Computed values

formula & space group & case & method & result & experimental value \\
\hline
Au$_7$In$_6$Sb$_2$ & P$\bar{3}$m1 & neutral oxygen interstitial ($\mathrm{O_{i}}$), 45-atom cell, from the pure elements & PBEsol & formation energy -1.32 eV & - \\
H$_2$CdO$_2$ & Cm & - & PBE0 & calculated widest gap near the Fermi level 4.163 eV; calculated gap between filled and empty levels 4.163 eV & H2CdO2 (P-3m1): band gap = 4.45 eV (nanostructure, 40 nm, optical absorption) \\
HfTiMoCo & F$\bar{4}$3m & - & MACE-MPA-0 (machine-learned potential) & formation energy -0.21 eV/atom & - \\
Y$_5$Ir$_2$Sb & I4/mcm & - & PET-OMat-S (machine-learned potential) & formation energy -0.83 eV/atom & - \\